At the r2SCAN+rVV10 level, rhombohedral CaSnTe$_{2}$ [R$\bar{3}$m] shows a formation energy of -1.1 eV per atom.
According to r2SCAN+rVV10, rhombohedral CsC$_{6}$ [R$\bar{3}$m] has a formation energy of -0.1 eV per atom.
At the r2SCAN meta-GGA level, Ag4Mg8Al3CrTe16 [P-4m2] shows a formation energy of -0.7 eV per atom.
According to r2SCAN meta-GGA, hexagonal Cu$_{3}$Pa$_{7}$O$_{19}$ [P6$_{3}$/m] has a formation energy of -3.3 eV per atom.
At the r2SCAN meta-GGA level, monoclinic SrPb$_{2}$NdAlTi$_{3}$O$_{12}$ [C2/c] shows a formation energy of -3.0 eV per atom.
At the r2SCAN+U level, Zn11Mn6Fe6O32 [R32] shows a formation energy of -1.8 eV per atom.
At the r2SCAN meta-GGA level, rhombohedral Ca$_{3}$Ga$_{2}$As$_{2}$S$_{2}$ [R$\bar{3}$m] shows a formation energy of -1.5 eV per atom.
According to r2SCAN meta-GGA, tetragonal LiCuP$_{2}$N$_{4}$ [I$\bar{4}$] has a formation energy of -0.6 eV per atom.
According to r2SCAN meta-GGA, rhombohedral Sr$_{3}$GdB$_{3}$N$_{6}$ [R$\bar{3}$m] has a formation energy of -1.3 eV per atom.
At the r2SCAN meta-GGA level, Hf2Ta2Pb2C3 [R-3m] shows a formation energy of -0.6 eV per atom.
At the r2SCAN meta-GGA level, cubic In$_{4}$SiS$_{8}$ [F$\bar{4}$3m] shows a formation energy of -0.6 eV per atom.
At the r2SCAN meta-GGA level, tetragonal Ba$_{4}$CaGe$_{2}$Bi [I4/mcm] shows a formation energy of -0.8 eV per atom.
According to r2SCAN+rVV10, tetragonal AcCuBi$_{2}$ [I4/mmm] has a formation energy of -0.6 eV per atom.
According to HSE06 hybrid DFT, rhombohedral NiHfW$_{3}$O$_{12}$ [R$\bar{3}$] has a formation energy of -2.3 eV per atom.
At the r2SCAN meta-GGA level, rhombohedral Cu$_{7}$Sn$_{6}$ [R32] shows a formation energy of 0.0 eV per atom.
At the r2SCAN meta-GGA level, hexagonal La$_{6}$IrGa$_{2}$ [P$\bar{6}$2m] shows a formation energy of -0.5 eV per atom.
According to HSEsol, triclinic Mg$_{8}$Cd$_{3}$InTe$_{12}$ [P1] has a formation energy of -0.8 eV per atom.
According to r2SCAN meta-GGA, tetragonal LaPaO$_{4}$ [P4/mmm] has a formation energy of -4.0 eV per atom.
According to HSE06 hybrid DFT, rhombohedral AgIn(CO$_{3}$)$_{2}$ [R$\bar{3}$] has a formation energy of -1.3 eV per atom.
According to r2SCAN meta-GGA, hexagonal Ti$_{3}$N$_{2}$S [P6$_{3}$/mmc] has a formation energy of -1.8 eV per atom.
According to r2SCAN meta-GGA, monoclinic MoB$_{2}$ [C2/m] has a formation energy of -0.2 eV per atom. Experimentally, MoB2 (hexagonal, P6/mmm) has a formation enthalpy of -96.2 kJ/mol (298 K).
At the HSEsol level, cubic BaSrAlTaO$_{6}$ [F$\bar{4}$3m] shows a formation energy of -3.2 eV per atom.
At the HSE06 hybrid DFT level, cubic Ca$_{3}$CdO$_{4}$ [Pm$\bar{3}$m] shows a formation energy of -2.5 eV per atom.
According to r2SCAN+rVV10, orthorhombic Ir$_{2}$Te$_{3}$Se$_{3}$ [Pmn2$_{1}$] has a formation energy of -0.3 eV per atom.
At the r2SCAN meta-GGA level, hexagonal CaBi$_{4}$Si$_{3}$O$_{13}$ [P6$_{3}$] shows a formation energy of -2.3 eV per atom.
At the r2SCAN meta-GGA level, hexagonal Y$_{2}$Ir$_{6}$Ga$_{9}$ [P6/mmm] shows a formation energy of -0.5 eV per atom.
At the r2SCAN meta-GGA level, ScNb2C3 [P-3m1] shows a formation energy of -0.7 eV per atom.
According to r2SCAN meta-GGA, Li2La8Si6O24(O2) [P-3] has a formation energy of -3.4 eV per atom.
According to r2SCAN meta-GGA, Ba20OTe19 [P-1] has a formation energy of -2.1 eV per atom.
At the HSE06 hybrid DFT level, BP [P63mc] shows a formation energy of -0.5 eV per atom. Experimentally, BP (F-43m) has a formation enthalpy of -115 kJ/mol (give or take 0.024, from β-rhombohedral boron and white phosphorus, at 298 K, by fluorine combustion calorimetry).
At the r2SCAN meta-GGA level, tetragonal TiZnGa$_{2}$ [P4/mmm] shows a formation energy of -0.4 eV per atom.
At the HSE06 hybrid DFT level, spinel MgGa$_{2}$O$_{4}$ shows a formation energy of -2.2 eV per atom.